DFT results

Within r2SCANh, rhombohedral In₂Al₂P₃Sb (R3m) is found to have a theoretical band gap of 1.4 eV. CaAuMgSi2 (I-4m2) was studied in rev-vdW-DF2 (remark: without LO-TO splitting), where its highest phonon wavenumber at q = 0 (without LO–TO splitting) equals 448 cm^-1. CaSnSeO6 (P312) was studied in SevenNet-l3i5 (machine-learned potential), where its formation enthalpy equals -1.5 eV/atom. beta-Ga₂O₃ (C2/m) (-1.5% biaxial strain parallel to (001)) was studied in DFT (PBEsol), where its volume equals 10 Å^3/atom. In the lab, unstrained Ga2O3 (C2/m) shows a volume of 10.44 Å³/atom (273 K, diffraction).